Calculations on Pt4Cu [I4/mmm] with optB88-vdW yield a volume of 15.1 A^3/atom.

Calculations on ZnAl2O4 spinel [Fd-3m] (-1.5% uniaxial strain along [110]) with LDA yield a volume of 9.2 A^3/atom. When unstrained ZnAl2O4 (Fd-3m) is measured, the volume is 9.44 Å³/atom (diffraction).

Calculations on CaWO3 [R-3c] with MACE-MPA-0 (machine-learned potential) yield a volume of 12.7 A^3/atom.

With SevenNet-l3i5 (machine-learned potential), we obtain for LaPtGa [P63/mmc] a volume of 22.9 A^3/atom.

Calculations on Ba2Cu2Cd2S5 [C2/m] (-1% uniaxial strain along [001]) with PET-OMAD-S+D3(BJ) (machine-learned potential) yield a volume of 21.0 A^3/atom.

Calculations on ZnHgTi2O6 [R3] (+2.4% uniaxial strain along [0001]) with PBEsol yield a volume of 11.3 A^3/atom.

With r2SCAN, we obtain for Fe2P2O7 [C2/m] a volume of 11.0 A^3/atom. Experiment gives Fe2P2O7 (P21/c) a volume of 11.11 Å³/atom (298 K, diffraction).

With LDA, we obtain for Ti2ZrVGe2 [P-4m2] ((001) in-plane biaxial strain of -1.5%) a volume of 15.5 A^3/atom.

Calculations on Rb2CaCd2O4 [C2/m] with OFR2 yield a volume of 18.6 A^3/atom.

With HSE06, we obtain for Nb2AlC [R-3m] a volume of 14.7 A^3/atom.

With r²SCAN+rVV10, we obtain for LaCo2Si2 [Fmmm] a volume of 15.9 A^3/atom. In experiments on LaCo2Si2 (I4/mmm), the volume is 16.27 Å³/atom (diffraction).

With rigid-ion Morse (force field), we obtain for ordered Ba0.25Ca0.75O [Pm-3m] a volume of 15.5 A^3/atom.

With BEEF-vdW, we obtain for SrCaBi3 [C2/c] a volume of 35.8 A^3/atom.

Calculations on BaAgSn [P63/mmc] with optB86b-vdW yield a volume of 31.8 A^3/atom.

With PBEsol, we obtain for ZrAuGa [F-43m] a volume of 20.0 A^3/atom.

With PBEsol, we obtain for Ca2AuSb [Fm-3m] a volume of 25.2 A^3/atom.